| compound | symmetry | case | method | remark | result | experiment |
|---|---|---|---|---|---|---|
| Ti2CuAl | P4/mmm | point defect Cu_Ti^{0} (next to 8 Al and 4 Ti), supercell size: 32 atoms | r2SCAN | - | density of states within about 0.4 eV of the Fermi level 0.913 states/eV per atom | - |
| HfTi2N3 | I4/mmm | vanadium atom occupying a Hf lattice site, 1-in-5 replacement | PBEsol | - | density of states within about 0.4 eV of the Fermi level 0.419 states/eV per atom | - |
| KPb2 | Fd-3m | - | LDA | doubtful | density of states within about 0.4 eV of the Fermi level 0.656 states/eV per atom | - |
| D022 NbAl3 | - | point defect Zn_Al (site 2 of 2), 1-in-27 replacement | r2SCAN | doubtful | density of states within about 0.4 eV of the Fermi level 0.176 states/eV per atom | - |
| TiPBr | Pmmn | Sc substituting for Ti, 1 in 8 | vdW-DF-cx | doubtful: the average over energy may be far from the value at the Fermi level itself, and can even change the other way | density of states within about 0.4 eV of the Fermi level 0.268 states/eV per atom | - |
| RuCoAl4 | R-3m | point defect Ge_Al (4-fold site), 6.25% Ge doping | PBE | - | density of states within about 0.4 eV of the Fermi level 0.532 states/eV per atom | - |
| SnGe3 | Cm | neutral Ge vacancy (site 8 of 9), 24-atom cell | PBEsol | - | density of states within about 0.4 eV of the Fermi level 0.257 states/eV per atom | - |
| PdCoPt3Ni3 | P-4m2 | Cu substituting for Pt (next to 4 Ni, 4 Pd and 4 Pt), 16.7% Cu | PBEsol | - | density of states within about 0.4 eV of the Fermi level 1.276 states/eV per atom; spin polarisation near the Fermi level -44.57 %; net spin moment of the cell 9.508 μB; largest spin moment on one atom 1.883 μB | - |
| hcp Al | - | - | PBE | doubtful | density of states within about 0.4 eV of the Fermi level 0.378 states/eV per atom | - |
| LaZn3Si2 | P6/mmm | - | PBEsol | - | density of states within about 0.4 eV of the Fermi level 0.446 states/eV per atom | - |
| In2GaS4 | P3m1 | - | RPBE+D3 | - | density of states within about 0.4 eV of the Fermi level 0.357 states/eV per atom | - |
| SrAl4 | I4/mmm | point defect Vac_Sr^{0}, supercell size: 45 atoms | PBEsol | - | density of states within about 0.4 eV of the Fermi level 0.299 states/eV per atom | - |
| Zr3NbC4 | R-3m | point defect Vac_Nb^{0}, supercell size: 32 atoms | PBE | - | density of states within about 0.4 eV of the Fermi level 0.282 states/eV per atom | - |
| GaInSb2 | P3m1 | point defect Si_Ga, 11.1% Si doping | PBE | - | density of states within about 0.4 eV of the Fermi level 0.119 states/eV per atom | - |
| TaNbC2 | P4/mmm | N substituting for C (next to 4 Nb and 2 Ta), 1 in 16 | PBEsol | - | density of states within about 0.4 eV of the Fermi level 0.326 states/eV per atom | - |
| hcp Co | P63/mmc | - | PBEsol | - | density of states within about 0.4 eV of the Fermi level 0.967 states/eV per atom; spin polarisation near the Fermi level -46.40 %; largest spin moment on one atom 1.646 μB | ordered moment 1.71 μB (powder, for Co) |
| Nb6BiSb | Pm-3 | - | r2SCAN | - | density of states within about 0.4 eV of the Fermi level 0.595 states/eV per atom | - |
| MoPI | P63mc | - | rev-vdW-DF2 | - | density of states within about 0.4 eV of the Fermi level 0.363 states/eV per atom | - |
| fcc Mg | - | - | PBEsol | - | density of states within about 0.4 eV of the Fermi level 0.461 states/eV per atom | - |
| CoAgAl4 | R-3m | - | r2SCAN | - | density of states within about 0.4 eV of the Fermi level 0.463 states/eV per atom | - |
| hP12-WB2 | P63/mmc | Ta substituting for W, 25% Ta | AM05 | - | density of states within about 0.4 eV of the Fermi level 0.259 states/eV per atom | - |
| MgCd | Amm2 | - | PBEsol | - | density of states within about 0.4 eV of the Fermi level 0.273 states/eV per atom; Drude plasma energy (mean over directions) 5.432 eV; resistivity times mean free path, ρλ (mean over directions) 15.42 10⁻¹⁶ Ω m² | - |
| A15 Nb3Pt | Pm-3n | Au substituting for Pt, 1 in 8 | PBE | - | density of states within about 0.4 eV of the Fermi level 1.054 states/eV per atom | - |
| WMo3N4 | P-3m1 | - | r2SCAN | doubtful: the average over energy may be far from the value at the Fermi level itself, and can even change the other way | density of states within about 0.4 eV of the Fermi level 0.384 states/eV per atom | - |